Calculated properties

Compound & Symmetry & Case & Theory & V/N [Å3/atom] & observed \\
\hline
dreyerite (BiVO4) & - & - & MACE-MPA-0 (machine-learned potential) & 14.8 & volume = 14.63 Å³/atom (diffraction) \\
Fr4Na4Te3Se & I4mm & +2% uniaxial strain along [110] & PBEsol & 38.9 & - \\